hexagonal Ca-Zn-Sn compound CaZnSn (P6$_{3}$mc, #186) | r²SCAN | mean atomic volume: 24 Å^3/atom; vs measured: volume 23.86 Å³/atom (diffraction)
cubic Li-Mg-In compound Li$_{2}$MgIn (F-43m, #216) | r²SCAN | mean atomic volume: 20 Å^3/atom
hexagonal tin tantalum sulfide SnTaS$_{2}$ (P-6m2, #187) | anisotropic Eliashberg theory in PBEsol | superconducting transition temperature from anisotropic Eliashberg theory: 1.0 K; vs measured: SnTaS2 (P63/mmc): superconducting temperature 2.95 K
Pt7Ga (Fm-3m) | r²SCAN | formation energy per atom: -0.2 eV/atom
hexagonal potassium beryllium antimonide KBeSb (P6$_{3}$/mmc, #194) | r²SCAN | formation energy per atom: -0.4 eV/atom
PuBr3-type neodymium bromide | r²SCAN+rVV10 | density: 5.34 g/cm³ | decomposition energy (negative if stable): -238 meV/atom; vs measured: density 5.3 g/cm³
rhombohedral ordered TiW$_{0.5}$Mo$_{1.5}$Re$_{2}$ (R-3m, #166) | r²SCAN | formation energy per atom: -0.2 eV/atom
orthorhombic gold indium antimonide Au$_{3}$InSb$_{2}$ (Cmcm, #63) | r²SCAN+rVV10, from the optical spectrum | intraband plasma energy ħω_p: 5.06 eV
YAl4B (P6/mmm) | r²SCAN, from the optical spectrum | intraband plasma energy ħω_p: 4.53 eV
trigonal YGeSbO$_{6}$ (P312, #149) | HSE06 | calculated direct band gap: 5.86 eV | density: 5.79 g/cm³ | decomposition energy (negative if stable): -23 meV/atom
rhombohedral thallium barium sulfide Tl$_{4}$BaS$_{3}$ (R-3m, #166) | r²SCAN+rVV10 | density: 7.16 g/cm³ | E$_{coh}$: 3.52 eV/atom
CaBe2Ge2-type LaNi$_{2}$As$_{2}$ | r²SCAN | mean atomic volume: 17 Å^3/atom
monoclinic Li$_{2}$RuO$_{3}$ (lithium ruthenate) (C2/m, #12) | r²SCAN | density: 5.12 g/cm³ | decomposition energy (negative if stable): -12 meV/atom | E$_{coh}$: 4.71 eV/atom | N(E$_{F}$): 0.06 per eV per atom
Ga2GeI2 (I-4m2), temperature: 300, bands: hse06, carriers: holes, doping: 19 | phonons at Γ and the response to a field (r²SCAN+rVV10) | relative permittivity ε$_{r}$ (static, AMSET input): 10.3 | effective PO phonon energy ħω_PO: 16 meV
monoclinic ordered ZnGe$_{0.5}$Si$_{0.5}$As$_{2}$ (C2, #5) | r²SCAN+rVV10 | density: 5.07 g/cm³ | E$_{coh}$: 3.30 eV/atom
GaAlCl4 (Pnna) | r²SCAN+D4 | magnetic moment: 0.0 μ_B/atom